Simulation summary

DFT-PBE predicts that the Fe-Co compound Fe2Co3 (No. 139) has a net magnetization of 2.11 μ_B/atom.
DFT (LDA) gives theta-Al2O3 (No. 12) (+1.5% [010]/[100] shear strain) a computed band gap Eg of 4.75 eV. Experiment gives unstrained Al2O3 (θ, C2/m) a band gap of 7.4 eV.
DFT-PBE gives the La-Sc-Sn compound LaScSn (No. 139) an E_form of -0.65 eV/atom.
DFT-PBEsol gives Sr3Al2Sn2 (Immm) (+4.5% biaxial strain in the (001) plane) a cell volume per atom of 33.0 Å^3/atom. In experiments on unstrained Sr3Al2Sn2 (Immm), the volume is 31.21 Å³/atom (diffraction).
DFT-PBEsol gives AuCu3-type ThSn3 (No. 221) (biaxially strained by -2% in the (001) plane) (remark: without LO-TO splitting) an ω_max(Γ) of 148 cm-1.
DFT-PBEsol gives cubic LaTiO3 (Pm-3m) (at 4 GPa) a lowest zone-center optical phonon frequency (negative if imaginary) of 91.94 cm-1.
DFT-PBE gives InSb (Cmcm) a bulk elastic modulus of 36 GPa. Experiment gives InSb (zincblende, F-43m) a bulk modulus of 47 GPa.
GLLB-SC predicts that a nanosheet of cadmium iodide (CdI2) has an effective mass of electrons of 0.49 mₑ.
DFT-PBE gives cobalt palladium nickel germanide (CoPd2NiGe4) (No. 6) (biaxially strained by -1% in the (001) plane) an electronic DOS in a window of about ±0.2 eV centered on the Fermi energy of 0.329 states/eV per atom, an elastic strain energy of 2.004 meV atom⁻¹ and an average in-plane normal stress (+ tensile, − compressive) of -2.088 GPa.
DFT-PBEsol predicts that cesium hafnium chloride (Cs2HfCl6) (No. 225) (biaxially strained by +3% in the (110) plane) (remark: doubtful) has an effective mass of electrons of 1.94 mₑ.
MACE-MPA-0 (machine-learned potential) gives Cu2PbSnSe5 (P3m1) (remark: doubtful: it includes the strain energy of another functional's geometry) an E_form of -0.19 eV/atom.
PBE+U predicts that Rb2KMnF7 (P4/mbm) has a cell volume per atom of 18.0 Å^3/atom.
GW (G0W0@PBE) gives lithium nickel hydride (Li2NiH4) (No. 139) (with the lattice vectors of Li2PdH4) a computed Eg (direct) of 1.832 eV.
HSE06@PBE predicts that orthorhombic perovskite KNbO3 (initial structure: Pm) has a computed Eg (direct) of 4.653 eV.
rev-vdW-DF2 predicts that titanium tantalum carbide (TiTa2C3) (No. 164) has a computed band gap Eg of 0.00 eV.
MACE-MPA-0 (machine-learned potential) predicts that hafnium vanadium oxide (HfVO4) (No. 113) (biaxially strained by -2% in the (001) plane) has an elastic strain energy of 9.417 meV atom⁻¹ and an average in-plane normal stress (+ tensile, − compressive) of -6.606 GPa.
DFT-PBE gives Sr2Ru2N3F3 (No. 42) (remark: doubtful) a unit cell dimension b of 13.25 angstrom and a mean nearest-neighbour distance of 2.101 angstrom.
DFT-r2SCAN predicts that scandium indium aluminum nitride (Sc3InAlN5) (No. 8) (biaxially strained by +1.2% in the (100) plane) has a hole conductivity effective mass (directional harmonic mean) of 0.509 mₑ, an elastic strain energy of 4.177 meV atom⁻¹ and an average in-plane normal stress (+ tensile, − compressive) of 5.236 GPa.
PBE+D3(BJ) predicts that tin oxide (SnO) (No. 31) (+0.75% [001]/[100] shear strain) has a mean nearest-neighbour distance of 2.153 angstrom, a shortest O–neighbor distance in the first coordination shell of 2.153 angstrom and a largest O–ligand distance in the first coordination shell of 2.170 angstrom.
DFT-PBEsol gives ordered Mg0.5Zn0.5O (No. 156) an effective mass of electrons of 0.27 mₑ.
DFT-r2SCAN predicts that SnC (F-43m) (on the lattice of TiC) has a second-order elastic constant C44 of 140.2 GPa, a Poisson's ratio from the Hill-averaged bulk and shear moduli of 0.365, a polycrystalline longitudinal elastic wave velocity vl of 7.232 km/s, a speed of sound (shear waves, polycrystal) of 3.330 km/s and a Debye temperature from elastic constants of 473.0 K.
MACE-MPA-0 (machine-learned potential) predicts that LiMg2Ag (Fm-3m) (-0.75% uniaxial strain along [111]) has an elastic strain energy of 0.294 meV atom⁻¹ and a tension-positive uniaxial stress of -0.682 GPa.
rev-vdW-DF2 gives BN (No. 42) (biaxially strained by +2.4% in the (010) plane) (remark: without LO-TO splitting) an ω_max(Γ) of 1214 cm-1. As measured, unstrained BN (hexagonal, AA' stacking, P63/mmc) has a highest zone-centre phonon of 1366 cm⁻¹ (Raman spectroscopy).
DFT-PBE predicts that Cs2LiInCl6 (P4/mmm) (+1.6% biaxial strain in the (001) plane) has a hole conductivity effective mass (directional harmonic mean) of 1.984 mₑ, an elastic strain energy of 2.113 meV atom⁻¹ and an average in-plane normal stress (+ tensile, − compressive) of 0.711 GPa.
DFT-r2SCAN predicts that MgSnGe2Sb4 (Cm) (-3% uniaxial strain along [010]) has an a-axis lattice constant of 11.59 angstrom, a unit cell dimension b of 6.049 angstrom, a lattice parameter c of 8.188 angstrom, a crystal density of 6.181 g/cm^3, a mean nearest-neighbour distance of 2.866 angstrom and a shortest Mg–neighbor distance in the first coordination shell of 2.924 angstrom.
DFT-PBEsol predicts that Sr2AgGaO4 (P4/mmm) has an effective mass of electrons of 0.27 mₑ.
PET-OMAD-S (machine-learned potential) gives sodium potassium sulfide (Na2KS3) (No. 38) (+2.25% uniaxial strain parallel to [100]) a cell volume per atom of 25.0 Å^3/atom.
rev-vdW-DF2 predicts that SCl (No. 41) (remark: doubtful) has a hole conductivity effective mass (directional harmonic mean) of 2.496 mₑ.
PET-OMat-S (machine-learned potential) predicts that Al3P2As (No. 44) has an E_form of -0.58 eV/atom.
DFT-PBEsol gives platinum nickel silicide (Pt3Ni5Si4) (No. 156) an a-axis lattice constant of 3.905 angstrom, a lattice parameter c of 11.15 angstrom, a crystal density of 11.17 g/cm^3, a mean nearest-neighbour distance of 2.350 angstrom, a shortest Si–neighbor distance in the first coordination shell of 2.253 angstrom and a largest Si–ligand distance in the first coordination shell of 2.904 angstrom.
DFT-PBE predicts that NbSiC2 (No. 156) has an E_form of 0.01 eV/atom.
rev-vdW-DF2 gives A15 V3Ge (Pm-3n) (-4.5% biaxial strain in the (001) plane) an electronic DOS in a window of about ±0.2 eV centered on the Fermi energy of 0.895 states/eV per atom.